Simulation summary

tetragonal Fe2RhSi [P4/nmm, no. 129] by r2SCAN meta-GGA => total magnetic moment per atom 1.27 μB/atom
PbBi3O8 [C2] by r2SCAN meta-GGA => largest atom-resolved magnetic moment 0.12 μ_B, net magnetization 0.07 T, min(E_non-FM) − EFM 7 meV per magnetic atom
monoclinic Lu(OH)2Cl [P21/m, no. 11] by r2SCAN+D4 => average volume per atom 11.3 A^3/atom [experiment: volume 11.46 Å³/atom (140 K, diffraction)]
orthorhombic Cs3OH(OH)2·2H2O [Amm2, no. 38] by r2SCAN meta-GGA => calculated minimum direct band gap 0.16 eV
cubic RbUO3 [Pm-3m, no. 221] by DFT (PBE) => total magnetic moment per atom 0.00 μB/atom
monoclinic BeSO4 [Pc, no. 7] by HSE06 hybrid DFT => calculated energy band gap 8.82 eV
CeAs [Fm-3m] by r2SCAN+U => largest atom-resolved magnetic moment 1.01 μ_B, net magnetization 0.00 T, min(E_non-FM) − EFM -2.3 meV per magnetic atom [experiment: ordered moment 0.68 μB (for Ce, at T = 0)]
monoclinic GaAlTe2 [Cm, no. 8] by HSE06 hybrid DFT => calculated minimum direct band gap 1.80 eV
cubic NaRh2H6 [Fm-3m, no. 225] by r2SCAN meta-GGA => average volume per atom 8.8 A^3/atom
cubic perovskite TlCdCl3 by r2SCAN meta-GGA => total magnetic moment per atom 0.00 μB/atom
trigonal Li3LuSb2 [P-3m1, no. 164] by r2SCAN meta-GGA => total magnetic moment per atom 0.00 μB/atom
monoclinic Cs3VCl6 [P21/c, no. 14] by DFT (PBE) => formation energy per atom -1.76 eV per atom
monoclinic Rb2Pt3Nb2O12 [C2/m, no. 12] by r2SCAN+rVV10 => total magnetic moment per atom 0.00 μB/atom
orthorhombic perovskite BiInO3 [Pna21, no. 33] by HSE06 hybrid DFT => calculated energy band gap 4.17 eV
orthorhombic BaTiO3 by r2SCAN meta-GGA => average volume per atom 13.0 A^3/atom [experiment: volume 12.87 Å³/atom (diffraction)]
Mn6FeOsIr2 [I41md] by r2SCAN meta-GGA => largest atom-resolved magnetic moment 3.75 μ_B, net magnetization 0.00 T, magnitude of the spin polarization at the Fermi level 0.0 %, min(E_non-FM) − EFM -374 meV per magnetic atom
ThTi2O6 [C2/m] by r2SCAN meta-GGA => density 6.07 g cm⁻³, decomposition energy ΔEd (compound minus competing phases) 0 meV/atom, cohesive energy per atom 7.21 eV per atom [experiment: density 6.13 g/cm³ (synthetic, calcined hydroxides, X-ray diffraction)]
Al3CrO6 [R3] by r2SCAN+U, Reuss's bound at 300 K => Reuss-averaged bulk modulus at 300 K from r2SCAN with a Hubbard U correction 241 GPa
orthorhombic Na2MnCl4 [Pbam, no. 55] by r2SCAN meta-GGA => largest atom-resolved magnetic moment 4.43 μ_B, net magnetization 0.00 T, min(E_non-FM) − EFM -2 meV per magnetic atom
triclinic Mn2Fe6O11 [P1, no. 1] by r2SCAN+rVV10 => density 5.20 g cm⁻³, decomposition energy ΔEd (compound minus competing phases) 82 meV/atom, cohesive energy per atom 5.29 eV per atom
hexagonal TeO3 [P6322, no. 182] by r2SCAN+rVV10 => density 6.72 g cm⁻³, decomposition energy ΔEd (compound minus competing phases) 68 meV/atom, cohesive energy per atom 3.71 eV per atom [experiment: TeO3 (α): density 5.07 g/cm³]
hexagonal OsB [P63/mmc, no. 194] by r2SCAN meta-GGA => total magnetic moment per atom 0.00 μB/atom
triclinic Fe2Ga2GeN5 [P1, no. 1] by r2SCAN meta-GGA => density 5.74 g cm⁻³, cohesive energy per atom 4.58 eV per atom
hexagonal ScMn6Ga2Sn4 [P6/mmm, no. 191] by r2SCAN meta-GGA (remark: the magnetic order is undecided) => largest atom-resolved magnetic moment 3.66 μ_B, net magnetization 1.03 T, magnitude of the spin polarization at the Fermi level 26 %, min(E_non-FM) − EFM 0.0 meV per magnetic atom